DFT results

LiH in Fm-3m, (110) surface, 11.4 Å film
functional: PBE
calculated minimum direct band gap: 3.074 eV

(001)-oriented Al4GeO8 surface in C2/m, 22.7 Å film
functional: PBEsol
calculated minimum direct band gap: 2.112 eV

In2GaAsP2 in Cc
functional: HSEsol
calculated minimum direct band gap: 1.230 eV

α-bismuth telluride, freestanding sheet, 2 layers
functional: rev-vdW-DF2
calculated minimum direct band gap: 0.583 eV
experiment: bulk Bi2Te3 (R-3m): smallest direct gap = 0.18 eV

(001)-oriented alpha-cristobalite silica surface, 5.2 Å film
functional: PBEsol
calculated minimum direct band gap: 3.313 eV
experiment: bulk SiO2 (P42/mnm): optical gap = 8.75 eV (single crystal, 290 K, optical absorption threshold)

silicon (Si), (110) surface plane, 7.7 Å film, hydrogen-capped
functional: SCAN
calculated minimum direct band gap: 1.475 eV
experiment: bulk Si (Fd-3m): smallest direct gap = 3.4 eV (300 K)

Hf2ZrS3Se3 in Cm
functional: HSE06@PBE
calculated minimum direct band gap: 1.639 eV

(110)-oriented chalcopyrite silver indium selenide surface in I-42d, 13.1 Å film
functional: HSEsol
calculated minimum direct band gap: 1.615 eV
experiment: bulk AgInSe2 (I-42d): band gap = 1.2 eV (powder, optical band gap)

chromium disilicide (CrSi2) in P6422
functional: PW91
calculated minimum direct band gap: 0.527 eV
experiment: smallest direct gap = 0.67 eV (optical absorption)

InGaPAs in Cm, (010) surface, 10.3 Å film
functional: PBE
calculated minimum direct band gap: 0.978 eV

hafnium trisulfide (HfS3) in P21/m
functional: HSE06@PBE
calculated minimum direct band gap: 2.055 eV
experiment: HfS3 (monoclinic ZrSe3-type, P21/m): smallest direct gap = 2.3 eV (nanostructure, UV-vis-NIR absorption)

InTeI in P21/c
functional: HSE06@PBE
calculated minimum direct band gap: 2.354 eV

(110)-oriented chalcopyrite silver gallium sulfide surface, 10.2 Å film
functional: r2SCAN
calculated minimum direct band gap: 1.980 eV
experiment: bulk AgGaS2 (chalcopyrite, I-42d): band gap = 2.55 eV

monoclinic zirconia
functional: LDA
calculated minimum direct band gap: 3.515 eV
experiment: smallest direct gap = 5.3 eV (monoclinic, electron energy loss spectroscopy)

skippenite (Bi2Se2Te) in R-3m, sheet, 2 layers
functional: PBE
calculated minimum direct band gap: 0.729 eV
experiment: bulk Bi2Se2Te (alloy, R-3m): band gap = 0.25 eV (ARPES at 10-80 K)

Li2CaGeO4 in I-42m, (100) surface, 5.1 Å film
functional: HSE06@PBE
calculated minimum direct band gap: 5.171 eV

(11-20)-oriented NaBiSSe surface in R3m, 4.1 Å film
functional: r2SCAN+D4
calculated minimum direct band gap: 2.669 eV

diamond (carbon), (111) surface plane, 4.1 Å film, hydrogen-capped
functional: SCC-DFTB+LJ (tight binding)
calculated minimum direct band gap: 8.218 eV
experiment: bulk C (diamond, Fd-3m): smallest direct gap = 7.02 eV (single crystal, 295 K, type IIb, optical)

titanium dioxide(B), (110) surface plane, 10.7 Å film
functional: HSE06
calculated minimum direct band gap: 4.396 eV
experiment: bulk TiO2 (anatase, I41/amd): smallest direct gap = 3.98 eV (experiment quoted from earlier work)

GaAl4As5 in Imm2, (100) surface, 6.0 Å film
functional: HSE06@PBE
calculated minimum direct band gap: 1.130 eV

(010)-oriented Al6As3SbP2 surface in Cm, 18.1 Å film
functional: PBE
calculated minimum direct band gap: 1.123 eV

(11-20)-oriented CuPt-ordered In2PAs surface, 6.3 Å film
functional: PBE
calculated minimum direct band gap: 0.843 eV

(001)-oriented rock-salt scandium nitride surface, 11.2 Å film
functional: PBE
remark: doubtful: the gap is so narrow that the bands may be crossed or inverted
calculated minimum direct band gap: 0.028 eV
experiment: bulk ScN (rock-salt, Fm-3m): smallest direct gap = 2.1 eV

In2SeS in R3m, freestanding sheet, 2 layers
functional: PBE0@PBE
calculated minimum direct band gap: 2.491 eV